Computed values

Task: estimate the BLYP result for BaSrAsCl (space group P4/mmm, no. 123).
Answer: average volume per atom 35 Å³/atom

Task: estimate the GGA-PBE result for Nb<sub>2</sub>W<sub>5</sub> (space group C2/m, no. 12) (-1% biaxial strain in the (010) plane).
Answer: average volume per atom 16 Å³/atom

Q: What does PET-MAD-S 1.6 (machine-learned potential) give for wurtzite silicon carbide (-1.2% uniaxial strain along [1-100])?
A: The average volume per atom is 10 Å³/atom.
In the lab, unstrained SiC (P63mc) shows a volume of 10.34 Å³/atom (diffraction).

Q: What does vdW-DF2 give for Ti<sub>8</sub>O<sub>13</sub> (space group R-3, no. 148)?
A: The average volume per atom is 12 Å³/atom.

Task: estimate the GGA-PBE result for chalcopyrite CuGaSe2 (space group I-42d).
Answer: average volume per atom 23 Å³/atom
Measurements on it find a volume of 21.76 Å³/atom (293 K, diffraction).

Task: estimate the PET-MAD-S 1.6 (machine-learned potential) result for ordered Sc<sub>0.5</sub>Ga<sub>0.5</sub>N (space group P-4m2, no. 115).
Answer: average volume per atom 13 Å³/atom

Q: What does DFT-LDA give for Fe<sub>4</sub>CSi<sub>3</sub> (space group R3, no. 146)?
A: The average volume per atom is 10 Å³/atom.

Task: estimate the vdW-DF-C09 result for NbWC (space group P3m1, no. 156) (+0.5% uniaxial strain along [11-20]).
Answer: average volume per atom 13 Å³/atom

Task: estimate the GGA-PBE result for Zr<sub>2</sub>FeB<sub>2</sub> (space group P4/mbm, no. 127).
Answer: average volume per atom 13 Å³/atom

Q: What does rev-vdW-DF2 give for In3AlN2Sb2 (space group Cmm2) (at 2 GPa)?
A: The average volume per atom is 22 Å³/atom.

Task: estimate the GGA-PBEsol result for Fe3Co2Ni (space group P4/mmm).
Answer: average volume per atom 11 Å³/atom

Q: What does EAM (force field) give for Fe (iron) (space group Fm-3m, no. 225) (+0.8% biaxial strain in the (001) plane)?
A: The average volume per atom is 12 Å³/atom.
In experiments on unstrained Fe (Im-3m), the volume is 11.77 Å³/atom (300 K, diffraction).

Task: estimate the PET-MAD-S 1.6 (machine-learned potential) result for Nb<sub>2</sub>W<sub>3</sub> (space group Fmmm, no. 69) (-3% biaxial strain in the (001) plane).
Answer: average volume per atom 16 Å³/atom

Task: estimate the PET-OMat-S (machine-learned potential) result for Nb3Al5 (space group Pmmm) (+0.75% biaxial strain in the (001) plane).
Answer: average volume per atom 17 Å³/atom

Task: estimate the SevenNet-0 (machine-learned potential) result for AgZn<sub>2</sub>InTe<sub>4</sub> (space group I-42m, no. 121).
Answer: average volume per atom 32 Å³/atom

Task: estimate the CHGNet 0.3.0+D3(BJ) (machine-learned potential) result for Ce<sub>2</sub>ZrO<sub>6</sub> (space group P-3m1, no. 164) (+1.6% biaxial strain in the (0001) plane).
Answer: average volume per atom 13 Å³/atom

Q: What does GGA-PBEsol give for InAu<sub>2</sub>N (space group P4/mmm, no. 123)?
A: The average volume per atom is 22 Å³/atom.

Q: What does PET-OMat-S (machine-learned potential) give for SrY<sub>2</sub>CoO<sub>5</sub> (space group Immm, no. 71) (-2.4% biaxial strain in the (001) plane)?
A: The average volume per atom is 13 Å³/atom.

Q: What does r2SCAN meta-GGA give for B2 MgLu (space group Pm-3m, no. 221)?
A: The average volume per atom is 26 Å³/atom.
In the lab, it shows a volume of 25.89 Å³/atom (diffraction).

Task: estimate the PET-MAD-S 1.6 (machine-learned potential) result for ordered W<sub>0.5</sub>Mo<sub>0.5</sub>Pt (space group Pm, no. 6) (+3% uniaxial strain along [001]).
Answer: average volume per atom 15 Å³/atom

Task: estimate the r2SCAN meta-GGA result for B1 silver chloride (started as P21/m).
Answer: average volume per atom 21 Å³/atom
When it is measured, the volume is 21.33 Å³/atom (diffraction).

Q: What does r2SCAN meta-GGA give for TlInAs<sub>2</sub> (space group P4/mmm, no. 123)?
A: The average volume per atom is 26 Å³/atom.

Q: What does SevenNet-l3i5 (machine-learned potential) give for Ruddlesden–Popper Sr<sub>3</sub>Ir<sub>2</sub>O<sub>7</sub> (space group Ccce, no. 68) (-1% uniaxial strain along [100])?
A: The average volume per atom is 14 Å³/atom.

Q: What does PET-OMAD-S (machine-learned potential) give for Hf<sub>4</sub>AlC<sub>3</sub> (space group P6<sub>3</sub>/mmc, no. 194)?
A: The average volume per atom is 14 Å³/atom.